Computed values

Cs2AlBr5 in P4/mmm, tetragonal by r²SCAN -> volume 38.9 Å³/atom
MnIn2 in P4/mmm, tetragonal by HSE06 -> volume 24.1 Å³/atom
SnGe4Si7 in P3m1, trigonal by r²SCAN -> volume 22.0 Å³/atom
Ga3AlN4 in P-43m, cubic, ε_biax = +2.4% in the (001) plane by PET-OMat-S (machine-learned potential) -> volume 11.7 Å³/atom
Y2ZrP3 in I4/mmm, -0.5% biaxial strain in the (001) plane by PET-OMat-S (machine-learned potential) -> volume 20.9 Å³/atom
Tl3TaS4 in I-43m, cubic by r²SCAN -> volume 29.0 Å³/atom; vs experiment: volume = 28.20 Å³/atom (diffraction)
Pd3Ag in I4/mmm by EAM (force field) -> volume 15.2 Å³/atom
Cs2SrS2O8 in R-3m, rhombohedral by r²SCAN -> volume 16.7 Å³/atom